We ran DFT (LDA) on NiAs-type chromium(II) telluride (-3% biaxial strain parallel to (0001), zero out-of-plane strain) and found that its net spin moment is 1.6 μ_B/atom. As measured, unstrained CrTe (P63/mmc) has a saturation moment per atom of 1.25 μB.
When tetragonal TmNaO2 (space group I4_1/amd, #141) (+3% (001) biaxial strain) is calculated with DFT (LDA), the net spin moment is 0.5 μ_B/atom.
When β-iron monoboride is calculated with MS2, the net spin moment is 0.6 μ_B/atom. In the lab, it shows a saturation moment per atom of 0.56 μB (extrapolated to 0 K).
When tetragonal RuTiSr2O6 (space group I4/m, #87) is calculated with optB88-vdW, the net spin moment is 0.2 μ_B/atom.
When orthorhombic ordered Hf0.5Ti0.5TaO4 (space group C222, #21) is calculated with DFT (LDA), the net spin moment is 0.1 μ_B/atom.
When Fe5B2Si (space group I4/mcm) (+1.5% uniaxial strain along [001], other dimensions held) is calculated with DFT-PBEsol, the net spin moment is 1.1 μ_B/atom. As measured, Fe5B2Si (I4/mcm) has a net moment of 1.13 μB/atom (at 5 K, from the magnetisation in 5 T, on a polycrystal).
We ran revPBE on monoclinic TiWHf2O8 (space group Pm, #6) (-2.4% (001) biaxial strain) and found that its net spin moment is 0.1 μ_B/atom.
We ran DFT-PBE on Fe2CoZn10 (space group Fmm2) and found that its net spin moment is 0.4 μ_B/atom.
When rhombohedral GaTiO3 (space group R3c, #161) is calculated with DFT-PBEsol, the net spin moment is 0.2 μ_B/atom.
We ran rev-vdW-DF2 on NaCuVO4 (space group Cmcm) and found that its net spin moment is 0.1 μ_B/atom.
We ran WC on monoclinic NiPtFe2 (space group P2/m, #10) and found that its net spin moment is 1.6 μ_B/atom.
We ran DFT-r2SCAN on Ag6MnO4 (space group P42/nmc) and found that its net spin moment is 0.0 μ_B/atom.
When tetragonal Co3RhFe4 (space group P4/mmm, #123) (-3.6% biaxial strain parallel to (001), zero out-of-plane strain) is calculated with DFT-PBEsol, the net spin moment is 2.1 μ_B/atom.
When Cu2CdMnCl6 (space group R3) is calculated with DFT-PBEsol, the net spin moment is 0.5 μ_B/atom.
We ran BLYP on tetragonal Pt6FeMn (space group P4/mmm, #123) and found that its net spin moment is 1.1 μ_B/atom.
We ran DFT-PBE on hexagonal Ga2Mn3Lu3Si (space group P-6, #174) (collinear AFM, moments changing sign from one (0001) plane to the next) and found that its net spin moment is 0.0 μ_B/atom.
We ran DFT-PBE on orthorhombic MnCrEu2As4 (space group Imm2, #44) (remark: doubtful) and found that its net spin moment is 0.1 μ_B/atom.
We ran DFT-PBEsol on Magnéli phase V5O9 (+1.6% (001) biaxial strain) and found that its net spin moment is 0.5 μ_B/atom.
When tetragonal NiMnF4 (space group P-4m2, #115) is calculated with PBE+U, the net spin moment is 0.0 μ_B/atom.
We ran DFT-PBEsol on VNbS4 (space group P2/m) and found that its net spin moment is 0.2 μ_B/atom.
When tetragonal ordered Zr0.5Ti0.5Cu (space group P4mm, #99) (+1% (001) biaxial strain) is calculated with DFT-PBE (remark: doubtful), the net spin moment is 0.3 μ_B/atom.
We ran DFT-PBE on trigonal Ni3V2Ti (space group P-3, #147) and found that its net spin moment is 0.0 μ_B/atom.
We ran DFT (LDA) on VAsCl (space group P3m1) and found that its net spin moment is 0.0 μ_B/atom.
When orthorhombic NbW2VS8 (space group Pmm2, #25) (+1% strain applied along the [100] axis) is calculated with DFT-PBE, the net spin moment is 0.1 μ_B/atom.
We ran DFT-PBEsol on rhombohedral SnTi2MnO6 (space group R3, #146) (+1.5% biaxial strain parallel to (0001), zero out-of-plane strain) and found that its net spin moment is 0.5 μ_B/atom.
When tetragonal RhGdSb2 (space group P4/nmm, #129) is calculated with PBE+U, the net spin moment is 0.0 μ_B/atom.
We ran DFT-r2SCAN on orthorhombic Co3Mn (space group Cmmm, #65) and found that its net spin moment is 2.2 μ_B/atom. Experimentally, Co0.75Mn0.25 (alloy, Fm-3m) has a saturation moment per atom of 0.5 μB (magnetisation).
We ran DFT-r2SCAN on hexagonal CrWTe4 (space group P-6m2, #187) and found that its net spin moment is 0.4 μ_B/atom.
When rhombohedral FePd (space group R-3m, #166) (using the NiFe cell parameters) is calculated with DFT-r2SCAN, the net spin moment is 1.5 μ_B/atom. Experimentally, unstrained FePd (disordered fcc, Fm-3m) has a saturation moment per atom of 1.5 μB (298 K, atomically disordered).
We ran LDA+U on MnBi2Se4 (space group C2/m) (-1.5% biaxial strain in the (001) plane) and found that its net spin moment is 0.7 μ_B/atom.
When cubic Al3Mn (space group Pm-3m, #221) is calculated with DFT-PBEsol, the net spin moment is 0.5 μ_B/atom.
When monoclinic SnPbMnO5 (space group C2/m, #12) is calculated with PBE+U, the net spin moment is 0.4 μ_B/atom.